Compound  Symmetry  System  Functional  Result  experimental value
Sn5CdO6  Pmm2  -1% biaxial strain in the (001) plane  PBE+D3(BJ)  lattice constant a 3.817 angstrom; b 11.29 angstrom; cell length c 4.693 angstrom; density 6.586 g/cc; average nearest-neighbor distance 2.184 angstrom; min. Cd–1NN distance 2.249 angstrom  -
Li5VO4F  Cm  -  PBE+U  lattice constant a 9.409 angstrom; b 4.000 angstrom; cell length c 5.792 angstrom; angle β between the conventional lattice vectors a and c 108.2 degrees  -
BiNbTe4  P21/m  -  r²SCAN  lattice constant a 6.853 angstrom; b 3.763 angstrom; cell length c 14.63 angstrom; density 7.152 g/cc; average nearest-neighbor distance 2.862 angstrom; angle β between the conventional lattice vectors a and c 91.25 degrees  -
FePd  P63/mmc  -1% biaxial strain in the (0001) plane  GGA-PBEsol  lattice constant a 2.647 angstrom; cell length c 8.622 angstrom; density 10.30 g/cc; average nearest-neighbor distance 2.642 angstrom; min. Fe–1NN distance 2.642 angstrom; distance from Fe to its farthest first-shell neighbor 2.647 angstrom  -
Cd3ZnSe4  P3m1  +1.5% uniaxial strain along [11-20]  GGA-PBEsol  lattice constant a 4.200 angstrom; cell length c 13.82 angstrom; density 5.590 g/cc; average nearest-neighbor distance 2.558 angstrom; min. Cd–1NN distance 2.609 angstrom; distance from Cd to its farthest first-shell neighbor 2.632 angstrom  -
Ga8P5As3  Pm  -  GGA-PBE  lattice constant a 6.830 angstrom; b 3.944 angstrom; cell length c 12.99 angstrom; density 4.449 g/cc; average nearest-neighbor distance 2.400 angstrom; angle β between the conventional lattice vectors a and c 90.01 degrees  -
SmNiCd4  Cmcm  -  GGA-PBE  lattice constant a 4.245 angstrom; b 16.20 angstrom; cell length c 7.708 angstrom  -
ordered Hf0.5Zr0.5O2  P-4m2  biaxial ε_∥ = +2.4%, (001) plane  GGA-PBEsol  lattice constant a 3.655 angstrom; cell length c 5.108 angstrom; density 8.121 g/cc; average nearest-neighbor distance 2.090 angstrom; min. O–1NN distance 2.085 angstrom; distance from O to its farthest first-shell neighbor 2.095 angstrom  -
MgFe2F8  I422  -  PBE+U  lattice constant a 5.072 angstrom; cell length c 10.04 angstrom  -
HfTi2  C2/m  -  GGA-PBE  lattice constant a 10.94 angstrom; b 3.061 angstrom; cell length c 7.070 angstrom; density 7.926 g/cc; average nearest-neighbor distance 2.923 angstrom; angle β between the conventional lattice vectors a and c 103.8 degrees  -
ZrMn6Al3As3  P-6m2  +1.5% biaxial strain in the (0001) plane  GGA-PBEsol  lattice constant a 5.073 angstrom; cell length c 8.223 angstrom; density 6.583 g/cc; average nearest-neighbor distance 2.540 angstrom; min. As–1NN distance 2.497 angstrom; distance from As to its farthest first-shell neighbor 2.826 angstrom  -
InAlGa2S6  Cm  +0.75% uniaxial strain along [010]  GGA-PBEsol  lattice constant a 15.61 angstrom; b 3.706 angstrom; cell length c 7.072 angstrom; density 3.931 g/cc; average nearest-neighbor distance 2.320 angstrom; min. Al–1NN distance 2.381 angstrom  -
Cd4HgZnS6  Cm  under 4 GPa pressure  GGA-PBE  lattice constant a 17.76 angstrom; b 4.042 angstrom; cell length c 8.121 angstrom; density 5.317 g/cc; average nearest-neighbor distance 2.448 angstrom  -
LaYNi10  Pmmm  -  GGA-PBE  lattice constant a 3.963 angstrom; b 4.919 angstrom; cell length c 8.536 angstrom  -
Ta4NbC5  R-3m  -1% uniaxial strain along [0001]  GGA-PBE  lattice constant a 3.177 angstrom; cell length c 38.40 angstrom; density 13.02 g/cc; average nearest-neighbor distance 2.233 angstrom; min. Ta–1NN distance 2.225 angstrom; distance from Ta to its farthest first-shell neighbor 2.240 angstrom  -
PdCo2Ni  P21/m  biaxial ε_∥ = -1%, (100) plane  GGA-PBEsol  lattice constant a 5.137 angstrom; b 2.543 angstrom; cell length c 6.992 angstrom; density 10.29 g/cc; average nearest-neighbor distance 2.437 angstrom; min. Ni–1NN distance 2.455 angstrom  -
ordered Sn0.5Si0.5O2  R-3m  -  r²SCAN  lattice constant a 5.741 angstrom; cell length c 28.09 angstrom; density 2.619 g/cc; average nearest-neighbor distance 1.682 angstrom; min. O–1NN distance 1.606 angstrom; distance from O to its farthest first-shell neighbor 1.909 angstrom  -
Ba2AgSi3  Fddd  +2.4% axial strain in the [001] direction  GGA-PBE  lattice constant a 8.610 angstrom; b 14.93 angstrom; cell length c 20.32 angstrom; density 4.747 g/cc; average nearest-neighbor distance 2.782 angstrom; min. Ba–1NN distance 3.413 angstrom  Ba2AgSi3 (Fddd): a = 8.613, b = 14.927, c = 19.639 Å (on the paper's own axes)
Er3Fe4Ge4  Immm  -  GGA-PBE  lattice constant a 4.129 angstrom; b 6.772 angstrom; cell length c 13.36 angstrom  -
Sc2PbSnO6  R3  -  GGA-PBE  lattice constant a 5.596 angstrom; cell length c 14.90 angstrom; density 6.310 g/cc; average nearest-neighbor distance 2.118 angstrom  -
ordered Zr0.5Ti1.5VN3  Pmm2  biaxial ε_∥ = +0.8%, (001) plane  GGA-PBEsol  lattice constant a 3.015 angstrom; b 4.279 angstrom; cell length c 8.918 angstrom; density 6.073 g/cc; average nearest-neighbor distance 2.085 angstrom; min. N–1NN distance 2.034 angstrom  -
RuIrO4  Cmmm  -1.5% biaxial strain in the (100) plane  r²SCAN  lattice constant a 6.404 angstrom; b 6.265 angstrom; cell length c 3.101 angstrom; density 9.539 g/cc; average nearest-neighbor distance 1.941 angstrom; min. Ru–1NN distance 1.948 angstrom  -
β-BiI  -  +3% axial strain in the [100] direction  PBE+D3(BJ)  lattice constant a 14.90 angstrom; b 4.341 angstrom; cell length c 10.55 angstrom; density 6.958 g/cc; average nearest-neighbor distance 3.089 angstrom; min. Bi–1NN distance 3.038 angstrom  BiI (C2/m): a = 14.213, b = 4.423, c = 19.939 Å (single crystal, 295 K, single-crystal X-ray diffraction, on the paper's own axes)
Mo2CrN3  Cmc21  biaxial ε_∥ = -1.2%, (001) plane  GGA-PBEsol  lattice constant a 2.751 angstrom; b 14.34 angstrom; cell length c 5.504 angstrom; density 8.743 g/cc; average nearest-neighbor distance 2.062 angstrom; min. Mo–1NN distance 2.081 angstrom  -